Simulation summary

Nb4NiSn2Si (space group #140); DFT (r2SCAN); atomic volume 17.1 Å³/atom
NbRh3 (space group #221); r²SCAN+rVV10; atomic volume 14.3 Å³/atom; vs measured: volume 14.34 Å³/atom (diffraction)
PtTh2N2 (01-12) (space group #164); DFT (r2SCAN); γ_surf 1.02 J/m²
LiMgPd (space group #55); DFT (r2SCAN); magnetic moment 0.00 μ_B/atom
Pa2SbTe (space group #225), ISPIN = 1; r²SCAN+rVV10; atomic volume 25.4 Å³/atom
La4In (310) (space group #87); r²SCAN+rVV10; γ_surf 0.97 J/m²
hexagonal YAlO3 (space group P63/mmc); r²SCAN+rVV10; calculated min. direct gap 4.68 eV
orthorhombic BaCu2S2; r²SCAN+rVV10; formation energy per atom -1.14 eV/atom